Pd2Bi3Te (space group P-3m1) | r²SCAN+rVV10 | E_form -0.23 eV atom⁻¹
SmCu4Ag (space group F-43m), (110) surface | r2SCAN | surface energy σ 1.54 J/m2
monoclinic AgCuCdSiS4 (space group Pc) | HSE06 | calculated band gap 2.54 eV
rhombohedral Fe53P (space group R32) | r2SCAN | bulk modulus B_0 157 GPa
V5Te4 (space group C2/m) | r2SCAN | density ρ 6.29 g cm⁻³ | energy above the lowest-energy combination of other phases 27 meV atom⁻¹ | energy of cohesion 4.14 eV atom⁻¹ | electronic density of states at the Fermi level N(E_F) 0.16 per eV per atom
rhombohedral Ag16Ta15WO48 (space group R-3) | r2SCAN | bulk modulus B_0 193 GPa
orthorhombic Ba3CoO5 (space group Pnma) | r2SCAN | bulk modulus B_0 70 GPa
thortveitite-type Ca2As2O7 (space group C2/m) | r2SCAN | density ρ 3.59 g cm⁻³ | energy above the lowest-energy combination of other phases 11 meV atom⁻¹ | energy of cohesion 4.94 eV atom⁻¹
M'-YTaO4 (space group P2/c) | HSE06 | calculated band gap 5.76 eV; vs experiment: optical gap 5.1 eV (at an unstated temperature, from absorption and luminescence, on a powder)
cubic V6AlSn (space group Pm-3) | r2SCAN | calculated band gap 0.00 eV
orthorhombic BeSiN2 (space group Pna21), (010) surface, atoms: as cut | r²SCAN+rVV10 | IE (semilocal DFT) 6.49 eV | electron affinity E_ea calculated with a semilocal XC functional 0.74 eV
β-germanium nitride (space group P6_3/m) | an optimally tuned hybrid with spin-orbit coupling | calculated band gap 4.09 eV
hexagonal InTi3N2 (space group P6_3/mmc) | r2SCAN | shear modulus G 119 GPa | Young's modulus (Y) 292 GPa
monoclinic Sr2GeTe2Se2 (space group P2_1/m) | r²SCAN+rVV10 | density ρ 5.11 g cm⁻³ | energy above the lowest-energy combination of other phases 43 meV atom⁻¹ | energy of cohesion 3.96 eV atom⁻¹
Zn3MoN4 (space group Pmn21) | HSE06 | calculated direct band gap 3.56 eV
cubic mercury telluride (space group F-43m), (210) facet | r2SCAN | surface energy σ 0.23 J/m2